Computed values

According to SevenNet-0 (machine-learned potential), silver zinc phosphate (space group I$\bar{4}$) has a ΔE$_{f}$ of -1.6 eV per atom. At the DFT-PBEsol level, AgAuN2O6 (space group P2) (at 4 GPa) shows a CBM effective mass of 1.59 m0. At the DFT-HSE06 level, ordered Cd$_{0.25}$Mg$_{0.75}$S$_{0.625}$Te$_{0.375}$ (space group P3m1) (-0.5% biaxial strain in the (0001) plane) shows a perpendicular strain ε$_{⊥}$ along the (0001) normal of 0.390 %. At the PET-OMat-S (machine-learned potential) level, Mg$_{4}$BC (space group P$\bar{3}$m1) (P-3m1 order with 0% unlike pairs) shows a ΔE$_{f}$ of 0.3 eV per atom. According to r2SCAN+rVV10, NiOF$_{3}$ (space group C2/m) (-1.6% uniaxial strain along [010]) (remark: doubtful) has an energy relative to the unstrained structure of 1.113 meV atom⁻¹. According to DFT-r2SCAN, barium disilicide (space group P4$_{3}$32) (+0.75% biaxial strain in the (001) plane) has a softest optical mode frequency at q = 0 (negative if unstable) of 57.53 1/cm. According to DFT-r2SCAN, TaTiIr10 (space group Pmmm) has a density of states within about 0.4 eV of the Fermi energy of 0.715 states/eV per atom. At the DFT-r2SCAN level, ZnInPO (space group Pmc2$_{1}$) (-2.25% uniaxial strain along [100]) shows a density of states within about 0.2 eV of the Fermi energy of 0.053 states/eV per atom, an energy relative to the unstrained structure of 3.199 meV atom⁻¹ and a σ$_{uniaxial}$ (tensile > 0) of -2.530 GPa. At the mBEEF level, SrCaMgPAs (space group Cmc2$_{1}$) (+3.6% biaxial strain in the (100) plane) shows an average volume per atom of 28 Å3/atom. According to r2SCAN+D3(BJ), phosphorus (space group Pa$\bar{3}$) has an average volume per atom of 35 Å3/atom. Experimentally, P (Cmce) has a volume of 19.03 Å³/atom (293 K, diffraction). According to DFT-r2SCAN, Ti (space group Pm-3n) has a density of states within about 0.2 eV of the Fermi energy of 1.438 states/eV per atom, a spin polarization around the Fermi energy of -31.60 % and a largest local magnetic moment (spin contribution) of 0.618 μB. At the DFT-r2SCAN level, RhBiSe (space group P2$_{1}$3) (at 6 GPa) shows an E$_{onset}$ (α = 10 μm⁻¹) of 1.117 eV, a reflectance at 589 nm of 53.83 %, a n(589 nm) of 4.233, an extinction coefficient at 589 nm of 3.048, a n(193 nm) of 1.258 and an extinction coefficient at 193 nm of 1.784. At the MVS level, chalcopyrite zinc tin arsenide (+2.4% uniaxial strain along [110], other dimensions held) shows a calculated energy band gap of 1.3 eV. When unstrained ZnSnAs2 (I-42d) is measured, the band gap is 0.59 eV (single crystal). At the DFT-PBEsol level, ScCr$_{2}$AlO$_{6}$ (space group R3) shows an average volume per atom of 10 Å3/atom. At the DFT-PBEsol level, AgSn2Se3 (space group C2/c) shows a density of states within about 0.4 eV of the Fermi energy of 0.368 states/eV per atom and an energy relative to the Immm ordering of 7.554 meV atom⁻¹. According to DFT-r2SCAN, A15 trimolybdenum silicide (space group Pm$\bar{3}$n) (-3% uniaxial strain along [001]) has a density of 9.119 g/cm3, a mean nearest-neighbor separation of 2.490 Å, a minimum first-shell coordination distance d$_{min}$ of Mo of 2.372 Å, a distance from molybdenum to the furthest atom in its first coordination sphere of 2.997 Å and a mean strain normal to the load axis of 0.719 %. When unstrained Mo3Si (cubic, Pm-3n) is measured, the density is 8.8 g/cm³. At the HISS level, Rh$_{7}$Co (space group Fm$\bar{3}$m) (remark: not the ground state) shows an elastic tensor component C$_{44}$ of 187.4 GPa, a largest local magnetic moment (spin contribution) of 2.586 μB, a Voigt-Reuss-Hill Poisson ratio ν$_{VRH}$ of 0.261, a speed of sound (longitudinal, polycrystalline) of 6.207 km/s, a transverse wave speed c$_{T}$ in a polycrystalline solid of 3.528 km/s and a θ$_{D}$ from elastic constants of 491.8 K. At the SevenNet-0 (machine-learned potential) level, ordered GeMgS$_{0.5}$Te$_{1.5}$ (space group P4/mmm) shows a bulk elastic modulus of 51 GPa. According to EAM (force field), γ-titanium aluminide (+1.5% uniaxial strain along [110]) has an average volume per atom of 17 Å3/atom. At the DFT (LDA) level, Co$_{2}$Ir$_{3}$NiAl$_{6}$ (space group Pm) shows a density of states within about 0.4 eV of the Fermi energy of 0.426 states/eV per atom, a spin polarization around the Fermi energy of 1.96 % and a largest local magnetic moment (spin contribution) of 0.156 μB. According to PET-OMat-S (machine-learned potential), Rh8AgAu (space group P2/m) (remark: without LO-TO splitting) has a highest phonon wavenumber at q = 0 (without LO–TO splitting) of 231 1/cm. At the DFT-HSE06 level, ZnIn2S2TeSe (space group P1) shows an average volume per atom of 28 Å3/atom. At the DFT-HSE06 level, RuPt$_{3}$ (space group P4/nmm) (at 10 GPa) shows a density of states within about 0.2 eV of the Fermi energy of 0.807 states/eV per atom. According to r2SCAN+D3(BJ), C4F6 (space group R-3m) (at 1.5 GPa) (remark: doubtful) has a CBM effective mass of 4.97 m0.